DFT results

r²SCAN+SOC run on arsenopyrite-type FeAsSe, free holes (remark: The undoped crystal's own electrons and holes change the coefficient by 10 μV/K or more up to 10¹⁹ per cm³ at 600 K and up to 10²⁰ at 900 K, and the second set's often at heavier doping and lower temperature too. Those values, of which some even have their sign reversed, hang on the gap, and on giving electrons and holes the same relaxation time. r2SCAN usually makes a gap too narrow) finished: S (900 K, doping 1e+18 cm⁻³) = -84 uV/K, S (900 K, doping 1e+19 cm⁻³) = -28 uV/K, S (900 K, doping 1e+20 cm⁻³) = 296 uV/K, S (900 K, doping 1e+21 cm⁻³) = 233 uV/K
HSE06 hybrid DFT run on VO2 [C2/m] finished: electronic contribution to the dielectric constant = 5.76, refractive index = 2.40, birefringence Δn = 0.542, normal-incidence reflectance below the band gap = 0.170, optical polarizability = 4.86 Å³ per formula unit; vs measured: VO2 (P21/c): electronic permittivity = 12 (295 K, infrared micro-transmission), refractive index = 2.59
r2SCAN meta-GGA run on BaSnF6 [Cmme] (remark: has imaginary modes) finished: most negative phonon frequency = -24 cm-1, frequency of the highest phonon mode = 590 cm-1, highest long-wavelength LO phonon frequency ω_LO = 588 cm-1
r2SCAN meta-GGA run on Ga2P3O9F3 [P6_3/m, #176] finished: rms thermal displacement of F atoms parallel to c at 298 K = 0.154 Å, root-mean-square displacement of fluorine perpendicular to the c axis at 298 K = 0.112 Å
r2SCAN meta-GGA run on half-Heusler ZrRhSb, at T = 300 K finished: Λ_median of heat-carrying phonons = 63 nm, median speed of heat-carrying phonons = 2.7 km s⁻¹, median relaxation time τ of the heat carriers = 18 ps
r²SCAN+rVV10 run on Ba2HfSe3S [Immm, #71] (remark: without LO-TO splitting) finished: highest optical phonon frequency at Γ = 344 cm-1
r2SCAN meta-GGA run on PdAs2O6 (palladium metaarsenate) [P-31m, #162], at T = 600 K finished: ω at 50% κ_ph accumulation = 91 cm-1, ω at 90% κ_ph accumulation = 263 cm-1
r2SCAN meta-GGA run on TaO2 [Pbca] finished: shortest Ta–O distance = 1.96 Å
HSE06+SOC run on Hf2N2S [P-3m1, #164] finished: ratio of electrical conductivity to relaxation time at 900 K without doping = 8e-05 ×10¹⁸ per Ω m s
r2SCAN meta-GGA run on Sr2Fe3O3Se2 [Pbam] finished: net magnetization = 0.0 Bohr magnetons per atom
r²SCAN+SOC run on Cu2MgIn2S5 [Cm, #8], electron transport (remark: The undoped crystal's own electrons and holes change the coefficient by 10 μV/K or more up to 10¹⁸ per cm³ at 600 K and up to 10¹⁹ at 900 K, and the second set's often at heavier doping and lower temperature too. Those values hang on the gap, and on giving electrons and holes the same relaxation time. r2SCAN usually makes a gap too narrow. HSE06 gives these bands a gap of 1.26 eV) finished: S (900 K, doping 1e+18 cm⁻³) = -193 uV/K, S (900 K, doping 1e+19 cm⁻³) = -199 uV/K, S (900 K, doping 1e+20 cm⁻³) = -87 uV/K
r2SCAN meta-GGA run on 14H-silicon carbide [P3m1, #156] finished: n (E ⊥ c) = 2.557, index of refraction for c-polarized light = 2.592; vs measured: SiC (6H, P63mc): refractive index = 2.68 (at 620 nm, along c, 293 K); SiC (hexagonal, P63mc): refractive index = 2.583 (at 1064.2 nm, in the basal plane, 298 K)